Calculated properties

1. delafossite ScCuO2 (R-3m), under 6 GPa pressure: LDA calculated band gap 2.13 eV; vs expt.: ScCuO2 (3-layer polytype, R-3m) at ambient pressure: optical gap = 3.88 eV (powder, UV-vis absorption spectra)
2. VNb2TaO8 (Pm): WC (remark: doubtful: it includes the strain energy of another functional's geometry) formation energy -2.71 eV/atom
3. CuAu-ordered Ga2SbAs (P-4m2), +2.25% biaxial strain in the (100) plane: r2SCAN lattice constant c 6.035 Å, density 5.243 g/cm³, mean distance to the nearest neighbour 2.551 Å, shortest distance from As to its first shell of neighbours 2.512 Å, longest distance from As to its first shell of neighbours 2.544 Å, strain normal to the (100) plane -1.034 %
4. GeC (Pm), +0.5% uniaxial strain along [100]: PET-OMat-S (machine-learned potential) volume 12.7 Å³/atom
5. ordered In0.5Ga0.5S0.125Se0.875 (P3m1): LDA calculated band gap 0.43 eV
6. WMo2TaTe8 (Pm): PBE+D3(BJ) mean distance from the Ta site to its 8 nearest neighbours 2.821 Å
7. Pt3Ni3GeSi2 (P-6): LDA (remark: doubtful: it includes the strain energy of another functional's geometry) formation energy -0.57 eV/atom
8. WReTe4 (Pm): PBE+D3(BJ) density of states within about 0.4 eV of the Fermi level 0.396 states/eV per atom
9. Mo3S5Te, sheet, +1% biaxial strain in its plane: PBE calculated band gap 1.34 eV
10. Zn2SSe (P-4m2), +1.5% biaxial strain in the (110) plane: PBE volume 22.1 Å³/atom
11. LaLuY2O6 (I-42m): PBEsol volume 14.4 Å³/atom
12. ordered Al0.75Ga0.25P (I422), under 3 GPa pressure: r2SCAN density of states within about 0.2 eV of the Fermi level 0.314 states/eV per atom